Simulation summary

compound  space group  method  atomic volume [Å³ per atom]  experimental value
hexagonal BiSe  P63/mmc  GFN1-xTB (tight binding)  24.5  BiSe (Fm-3m): volume = 26.87 Å³/atom (diffraction)